1. Au2AgSb in No. 187: GGA-PBEsol (remark: doubtful) mean distance to the nearest neighbour 2.763 Å, lattice constant a 4.199 Å, lattice constant c 5.559 Å
2. Cu2Ta2P3Cl3 in No. 38: PET-OMat-S (machine-learned potential) volume 18.2 Å³ per atom
3. In2GaAl3N6 in No. 8, biaxial ε∥ = -0.75%, (001) plane: GGA-PBEsol volume 12.0 Å³ per atom
4. GeO2 in C2/c: GGA-PBE volume 15.9 Å³ per atom [experimental value: GeO2 (P42/mnm): volume 9.26 Å³/atom (diffraction)]
5. NaTlO in No. 186, biaxial ε∥ = -0.5%, (0001) plane: r²SCAN volume 19.8 Å³ per atom
6. Pb2ZrTiO6 in P4mm, -1% biaxial strain in the (001) plane: mBJ theoretical smallest direct gap 2.973 eV
7. Ge2VSbS5 in No. 156: LDA volume 18.9 Å³ per atom
8. strontianite (SrCO3): GGA-PBEsol mean electron effective mass 1.01 electron masses
9. Zn4Se2STe in No. 6: GGA-PBEsol hole mass (harmonic mean over directions) 0.234 m_e
10. BaSr2Sn3O9 in P-3m1: GGA-PBE mean electron effective mass 0.16 electron masses
11. spinel Ni3S4: GGA-PBE volume 15.0 Å³ per atom [experimental value: volume 15.10 Å³/atom (diffraction)]
12. CuZr in No. 221: SCAN (remark: doubtful: it includes the strain energy of another functional's geometry) energy relative to the Cm structure 45.25 meV/atom